Compound	Space group	System	Functional	Remark	Result	experimental value
tetragonal diiron arsenide (100)	P4/nmm	film 7.3 angstroms in thickness	r2SCAN+rVV10	doubtful: it includes the strain energy of another functional's geometry	specific surface energy 1.40 J m⁻²	-
AlB2-type lutetium disilicide (11-20)	-	film 4.1 angstroms in thickness	PBEsol	-	density of states within about 0.2 eV of the Fermi energy 0.773 states/eV per atom	-
BiMn2SbO6	R3	-	PBEsol	-	largest atomic spin magnetic moment 3.649 μ_B	-
AgAl3Cu2	P2/m	neutral silver vacancy (VAg), relative to the pure elements, supercell of 36 atoms	WC	doubtful: it includes the strain energy of another functional's geometry	formation enthalpy 0.78 eV	-
zincblende aluminum nitride (110)	-	film 4.7 angstroms in thickness	PBEsol	-	calculated minimum direct band gap 2.115 eV	AlN (F-43m): smallest direct gap = 5.93 eV (film, spectroscopic ellipsometry)
GaAl2As3	P3m1	(11-20) surface, 10.1 Å film	r2SCAN	-	average nearest-neighbor distance 2.437 angstrom; height difference between the highest and lowest nuclei in the film 8.478 angstrom; min. internuclear distance 2.415 angstrom	-
Ti	-	(10-10) film, about 13 Å thick, with Ta for the outermost Ti	PBE	-	workfunction 4.64 eV	-
Au2GeSc2Sn	P-4m2	-	PBEsol	-	formation energy from the elements -0.78 eV per atom	-
HfPtSi	Pnma	(010) surface, 7.7 Å film	PBE	doubtful: it includes the strain energy of another functional's geometry	specific surface energy 2.24 J m⁻²	-
HfN4Nb3 (100)	Imm2	film 4.5 angstroms in thickness	PBE	-	workfunction 3.88 eV	-
ZrTiN2	R-3m	O substituting for N (next to 3 Ti and 3 Zr), 1 in 16	MACE-MPA-0 (machine-learned potential)	-	substitution energy E_sub -1.75 eV	-
InAlSe3	Cc	-	PBEsol	-	Hill-averaged shear modulus G_H 16.17 GPa; E_VRH 40.37 GPa; highest Gamma-point phonon wavenumber of the calculated cell 397.6 1/cm; ν_H 0.248; polycrystalline longitudinal elastic wave velocity v_l 3.202 km s⁻¹; v_t (polycrystal) 1.853 km s⁻¹	-